Task: estimate the r²SCAN result for Na in Im-3m (-2.25% biaxial strain in the (111) plane, other dimensions held).
Answer: density of states N(E) averaged over approximately EF ± 0.2 eV 0.432 states/eV per atom, average vF 11.30 10⁵ m/s, Drude plasma energy ħω_p averaged over directions 6.234 eV, Drude plasma frequency for light polarized in the basal plane 6.237 eV, Drude ħω_p (c-axis component) 6.229 eV and direction-averaged ρλ 13.88 10⁻¹⁶ Ω m²
When unstrained Na (Im-3m) is measured, the plasma energy is 5.7 eV (Drude fit to optical data) and the plasma energy is 5.7 eV (by fitting optical data).

Task: estimate the PBEsol result for CGeSi4 in P3m1.
Answer: stiffness matrix element C44 57.95 GPa, Poisson's ratio (Hill) 0.259, empirical-model Hv 8.680 GPa, polycrystalline longitudinal elastic wave velocity vl 7.442 km s⁻¹, transverse sound velocity vt of the polycrystalline aggregate 4.247 km s⁻¹ and Debye temperature (elastic) 545.3 K

Task: estimate the SevenNet-0 (machine-learned potential) result for Bi6WO12 in R-3 (applied [1-100]–[11-20] shear of +1.5%).
Answer: total energy per atom referenced to zero strain 0.281 meV per atom and τ_shear 0.377 GPa

Q: What does PBEsol+D3 give for InSe in I4/mmm?
A: The density of states N(E) averaged over approximately EF ± 0.2 eV is 0.139 states/eV per atom.

Q: What does PBEsol give for Ta2MoCr in Fm-3m?
A: The computed electronic band gap is 0.00 eV.

Task: estimate the PET-OMat-S (machine-learned potential) result for Ti2Ta2Ru in I4/mmm.
Answer: lowest zone-center optical phonon frequency (negative if imaginary) 88.79 cm⁻¹

Task: estimate the HSE06 result for CaYTiPt2 in I-4m2 (on the lattice of CaScTiPt2).
Answer: density of states N(E) averaged over approximately EF ± 0.2 eV 0.653 states/eV per atom

Q: What does HSE06 give for Zr2AgIn in Cmmm?
A: The computed electronic band gap is 0.00 eV.